First-principles data

At the r²SCAN+U, quasi-harmonic to first order level, wolframite-type manganese molybdate shows a mean linear thermal expansion at 300 K by r2SCAN+U of 9.1 10⁻⁶/K, a mean linear thermal expansion from 300 to 1000 K by r2SCAN+U of 10.2 10⁻⁶/K, a mean Grüneisen parameter at 300 K by r2SCAN+U of 1.25 and a thermal pressure coefficient at 300 K by r2SCAN+U of 3.38 MPa/K.
At the r²SCAN+U, quasi-harmonic to first order level, Mg2NiTa2O8 (C2/c) shows a mean linear thermal expansion at 300 K by r2SCAN+U of 7.4 10⁻⁶/K, a mean linear thermal expansion from 300 to 1000 K by r2SCAN+U of 8.9 10⁻⁶/K, a mean Grüneisen parameter at 300 K by r2SCAN+U of 1.217 and a thermal pressure coefficient at 300 K by r2SCAN+U of 3.40 MPa/K.
According to r²SCAN+U, quasi-harmonic to first order, fingerite (Cu11V6O26) has a mean linear thermal expansion at 300 K by r2SCAN+U of 9.4 10⁻⁶/K, a mean linear thermal expansion from 300 to 1000 K by r2SCAN+U of 10.6 10⁻⁶/K, a mean Grüneisen parameter at 300 K by r2SCAN+U of 0.71 and a thermal pressure coefficient at 300 K by r2SCAN+U of 1.92 MPa/K.
At the r²SCAN+U, quasi-harmonic to first order level, BaGd2NiO5 (Immm) shows a mean linear thermal expansion at 300 K by r2SCAN+U of 11.9 10⁻⁶/K, a mean linear thermal expansion from 300 to 1000 K by r2SCAN+U of 13.03 10⁻⁶/K, a mean Grüneisen parameter at 300 K by r2SCAN+U of 1.97 and a thermal pressure coefficient at 300 K by r2SCAN+U of 4.90 MPa/K.
At the r²SCAN+U, quasi-harmonic to first order level, Cr2TeO6 (P42/mnm) shows a mean linear thermal expansion at 300 K by r2SCAN+U of 4.2 10⁻⁶/K, a mean linear thermal expansion from 300 to 1000 K by r2SCAN+U of 5.8 10⁻⁶/K, a mean Grüneisen parameter at 300 K by r2SCAN+U of 0.981 and a thermal pressure coefficient at 300 K by r2SCAN+U of 2.70 MPa/K. In experiments on it, the linear thermal expansion coefficient is 4.79 10⁻⁶/K (powder, 295 to 973 K, high-temperature X-ray diffraction in vacuum).
According to r²SCAN+U, quasi-harmonic to first order, BaTm2NiO5 (Immm) has a mean linear thermal expansion at 300 K by r2SCAN+U of 11.4 10⁻⁶/K, a mean linear thermal expansion from 300 to 1000 K by r2SCAN+U of 12.61 10⁻⁶/K, a mean Grüneisen parameter at 300 K by r2SCAN+U of 1.99 and a thermal pressure coefficient at 300 K by r2SCAN+U of 5.17 MPa/K.